Calculated properties

- RbMnTe2 in I-4m2, +3% biaxial strain in the (001) plane: LDA (remark: doubtful) E_strain 2.332 meV per atom
- L12 ScGa3 in Pm-3m, #221: optB86b-vdW mean atomic volume 17 Å3/atom [experimental value: volume = 17.17 Å³/atom (diffraction)]
- HgMnS2 in P3m1, on the lattice of HgZnS2: PBE (remark: without LO-TO splitting) highest phonon wavenumber at q = 0 (without LO–TO splitting) 300 cm-1
- NbW2Mo in P2/m: PBEsol mean atomic volume 16 Å3/atom
- K2PNO6 in Pm, #6: AM05 formation energy -1.6 eV per atom
- Rh5Ga2As in Pbam, #55, (100) biaxial strain, ε = +1.5%: r2SCAN calculated Eg 0.0 eV
- Sc2InYN4 in P4/mmm, #123: PBEsol second-order elastic constant C33 350.7 GPa, second-order elastic constant C44 126.6 GPa
- GaAlP2 in P3m1, #156: r2SCAN+D3(BJ) orientationally averaged effective hole mass (harmonic average) 0.333 m0
- WMo3S6Se2 in Cm, #8, P = 2 GPa: r2SCAN+rVV10 orientationally averaged effective hole mass (harmonic average) 0.701 m0
- ScCo6InN2 in P4/mmm, #123: RPBE (remark: doubtful: it includes the strain energy of another functional's geometry) formation energy -0.1 eV per atom
- Hf2AgIn in P4mm, #99: LDA frequency of the lowest Γ-point optical mode (negative values denote imaginary frequencies) 87.06 cm-1
- CdAg in Pm-3m, #221, lattice fixed to that of MgAg: PBEsol average nearest-neighbor distance 2.844 Å, average distance from the Cd site to its 8 nearest neighbors 2.844 Å